Relaxed structures from a DFT study of interstitial H in AlAs (F-43m)

They can include metastable forms and reference structures, such as a clean host or a free molecule. Learned potentials proposed many of the starting structures, and made any amorphous part.

A periodic cell (Al27As27H, charge +1), relaxed in r2SCAN with forces of up to 0.11 eV/Å left:
55
Lattice="-8.5181 0 8.5181 0 8.5181 8.5181 -8.5181 8.5181 0" pbc="T T T"
Al -2.823 0.009 2.822
Al -5.655 2.848 2.847
Al -8.488 5.675 2.842
Al -5.579 8.439 2.911
Al -0.248 3.139 3.121
As -4.237 4.269 4.268
As -7.081 7.095 4.276
As -9.94 9.925 4.299
Al -8.489 2.839 5.673
Al -11.32 5.683 5.673
Al -5.652 5.68 5.696
Al -14.163 8.523 5.658
Al -8.47 8.526 5.705
Al -5.641 11.337 5.707
Al -11.348 11.372 5.704
As -7.085 4.265 7.104
As -9.907 7.107 7.096
As -4.234 7.102 7.109
As -12.736 9.927 7.087
As -7.069 9.949 7.118
As -9.911 12.785 7.11
Al -0.023 8.424 8.43
Al -5.585 2.887 8.454
Al -14.166 5.657 8.519
Al -8.473 5.71 8.518
Al -11.31 8.527 8.521
Al -5.648 8.521 8.524
Al -2.829 11.338 8.514
Al -8.492 11.366 8.531
Al -11.337 14.198 8.527
As -15.378 9.695 9.724
As -9.951 4.307 9.904
As -12.739 7.093 9.916
As -7.072 7.119 9.946
As -9.909 9.947 9.944
As -4.24 9.95 9.943
As -7.069 12.784 9.943
As -9.913 15.616 9.948
As -12.75 12.782 9.954
H -16.345 10.561 10.549
Al -5.644 5.708 11.344
Al -11.353 5.702 11.373
Al -8.492 8.53 11.365
Al -11.322 11.358 11.362
As -9.909 7.105 12.781
As -12.74 9.945 12.788
As -7.07 9.947 12.779
As -15.546 12.815 12.816
As -9.907 12.781 12.778
As -12.737 15.624 12.773
Al -11.332 8.51 14.206
Al -17.019 14.209 14.214
As -9.91 9.944 15.613
As -12.737 12.782 15.612
As -15.559 15.595 15.591
